Crystal, Space group, System, Method, Remark, Result, measured
Al3InN4, Cm, "(010) surface, 4.8 Å film", vdW-DF-cx, -, electron affinity χ 4.07 eV, -
NiPdSi2, P21/m, -, PBE, -, heat of formation -0.50 eV atom⁻¹, -
CSi9, R3m, "B_C, 1 in every 4 substituted", r²SCAN, -, substitutional energy -0.87 eV, -
AsIn3P2, P3m1, "neutral V_In (next to 1 As and 3 P), 24-site supercell", PBEsol, -, calculated widest gap in the density of states around E_F 0.269 eV; calculated energy gap between occupied and unoccupied states 0.000 eV, -
Ni5Pt3Si8, Cm, "neutral V_Ni (site 4 of 4), 32-atom cell, chemical potentials of the pure elements", LDA, doubtful: it includes the strain energy of another functional's geometry, formation energy 1.80 eV, -
aluminum oxide, R3m, "neutral V_Al (6-fold site), supercell size: 35 atoms, chemical potential limit: Al-rich", PBEsol, doubtful: it includes the strain energy of another functional's geometry, formation energy 11.37 eV, -
(010)-oriented Mg3SSe5Zn3 surface, Cm, 6.2 Å thick film, HSE06@PBE, -, IP 6.61 eV, -
(110)-oriented Al2N3Y surface, Cmc21, 10.0 Å thick film, rev-vdW-DF2, -, calculated band-gap energy 1.81 eV, -
ordered Ga1.5Al0.5O3, R3, -, PBEsol, -, calculated widest gap in the density of states around E_F 3.319 eV; calculated energy gap between occupied and unoccupied states 3.319 eV, "Ga1.5Al0.5O3 (alloy, monoclinic beta, C2/m): band gap 5.15 eV (film, XPS energy loss onset)"
AuLi2P, P63/mmc, -, PBE, -, cell length a 4.294 Å; lattice constant c 7.790 Å, -
ordered GaP0.5As0.5, R3m, "neutral P_i, 32-atom cell, chemical potentials of the pure elements", PBEsol, -, formation energy 3.49 eV, -
(111)-oriented CaF2-type cobalt disilicide surface, -, 9.3 Å thick film, r²SCAN, -, E_surf 1.74 J m-2, -
(11-20)-oriented sodium bismuth sulfide surface, R-3m, 12.2 Å thick film, r²SCAN, -, E_surf 0.46 J m-2, -
Bi2InSbTe6, -, "neutral Sb_Bi (site 1 of 2) in a sheet, 20-site supercell", PBEsol, doubtful, electron affinity χ 4.96 eV, -
(010)-oriented Al2Ba3Si2 surface, Immm, 5.1 Å thick film, r²SCAN, -, calculated band-gap energy 0.00 eV, -
CSi3, Fmm2, -, PBE, -, cell volume per atom 15.7 Å³/atom, -
(100)-oriented AuCsO surface, Cmcm, 11.6 Å thick film, r²SCAN, -, electron affinity χ 1.29 eV, -
(11-20)-oriented CoNiO2 surface, R-3m, 7.0 Å thick film, PBEsol, -, mean density of states in a window of roughly ±0.2 eV centred on E_F 0.764 states/eV per atom, -
LiNaNb2O6, R3, "neutral Na_Li, 40-atom cell, chemical potentials of the pure elements", SevenNet-l3i5 (machine-learned potential), -, formation energy 0.32 eV, -
(100)-oriented IrSbTe surface, Pca21, 6.4 Å thick film, revPBE, -, IP 4.81 eV, -
GeInMoS8Y, I-4m2, -, PBEsol, -, ρ 3.644 g cm⁻³; average nearest-neighbor distance 2.292 Å; cell length a 8.658 Å; lattice constant c 7.646 Å; average distance from Y to its 8 nearest neighbors 2.743 Å; average distance from In to its 8 nearest neighbors 2.856 Å, -
(001)-oriented lanthanum niobate surface, I41/a, 8.8 Å thick film, PBE, -, E_surf 0.62 J m-2, -
4H-SiC, P63mc, "(10-10) surface, 10.7 Å film, hydrogen-capped", HSE06@PBE, -, electron affinity χ 2.03 eV, -
ordered W0.75Mo0.25S2, P-6m2, -, HSE03, -, calculated widest gap in the density of states around E_F 1.192 eV; calculated energy gap between occupied and unoccupied states 1.192 eV, "W0.75Mo0.25S2 (alloy, P63/mmc): band gap 2.27 eV (1 layer, 300 K, scanning tunnelling spectroscopy)"
As4Be2GeSi, I-4, "neutral V_As, 32-site supercell", HSE06, doubtful, net magnetic moment of the simulation cell (spin only) 0.972 μ_B, -
ordered TiGe0.5Si1.5, C2, "neutral Si_Ti (next to 3 Ge and 7 Si), 36-site supercell", PBE, -, mean density of states in a window of roughly ±0.4 eV centred on E_F 0.412 states/eV per atom, -
S4SnTi, C2/m, "ultrathin sheet, 1L", PBE, doubtful, vacuum work function 6.30 eV, -
Al2Zn, P-3m1, "In_Al (next to 12 Al), 1 in every 16 substituted", LDA, -, mean density of states in a window of roughly ±0.4 eV centred on E_F 0.381 states/eV per atom, -
(10-10)-oriented C2GeTa surface, P63mc, 5.6 Å thick film, PET-OMAD-S (machine-learned potential), -, E_surf 1.70 J m-2, -
MoTi, Cmmm, -, LDA, -, heat of formation -0.12 eV atom⁻¹, -
In4P3As, I212121, -, PBE, -, cell length a 6.016 Å; unit-cell parameter b 6.017 Å; lattice constant c 24.04 Å; ρ 4.787 g cm⁻³; average nearest-neighbor distance 2.594 Å; average distance from In to its 4 nearest neighbors 2.605 Å, -
tetragonal PTO, P4mm, "Bi_Ti, 25% Bi doping", TASK, -, net magnetic moment of the simulation cell (spin only) 1 μ_B; highest spin moment of any atom 0.180 μ_B, -